Formula	Symmetry	Functional	Remark	Formation energy from the elements [eV/atom]	measured
ZrCo6Ge3Si3	P-6m2	LDA	-	-0.51	-
barium monosilicide	Cmcm	revPBE	-	-0.53	formation enthalpy = -100 kJ/mol (give or take 0.03, by Knudsen effusion)
Ca3In	Fm-3m	PET-MAD-S 1.6 (machine-learned potential)	-	-0.28	-
MgHf2O5	Cmcm	PBE	doubtful: it includes the strain energy of another functional's geometry	-3.33	-